Computed values

tetragonal Al4As3InP2 in No. 119
functional: r2SCAN
formation energy: -0.61 eV/atom

tetragonal CdGa2O4 in No. 111
functional: optB88-vdW
electron effective mass: 0.24 m_e

tetragonal Fe4Mn5Rh in No. 123
functional: PBEsol
volume: 11.2 Å³/atom

rhombohedral Bi2Ge3Te6 in No. 160, under uniaxial strain of +0.75% in the [11-20] direction
functional: rev-vdW-DF2
calculated band gap: 0.00 eV
experiment: unstrained Bi2Ge3Te6 (R-3m): band gap = 0.24 eV (0 K, intrinsic conductivity against temperature)

Ba2CdBr6 in P-31m
functional: HSEsol
calculated band gap: 4.20 eV

tetragonal Al2Ni9Si in No. 123, at 3 gigapascals
functional: r2SCAN
volume: 10.6 Å³/atom

orthorhombic GaGd4Hg2Pt in No. 47, under uniaxial strain of -1.5% in the [010] direction
functional: SevenNet-l3i5 (machine-learned potential)
energy relative to the unstrained cell: 0.583 meV/atom
uniaxial stress, positive in tension: -0.498 GPa

Pt2Si3 in P63/mmc
functional: r2SCAN
volume: 15.9 Å³/atom

In2TiCl6 in P-3m1
functional: DD-RSH-CAM
calculated band gap: 2.82 eV

orthorhombic Ag3ClI2 in No. 44
functional: SCAN+rVV10
hole mass (harmonic mean over directions): 0.697 m_e

Fe7Ir3PdNi3 in P4mm
functional: HISS
calculated band gap: 0.00 eV

Ag2ZrCl6 in R-3
functional: PET-MAD-S 1.6+D3(BJ) (machine-learned potential)
elastic constant C44: 6.99 GPa
Poisson's ratio (Hill average): 0.351
longitudinal speed of sound in a polycrystal: 2.783 km/s
transverse speed of sound in a polycrystal: 1.333 km/s
elastic Debye temperature: 153.8 K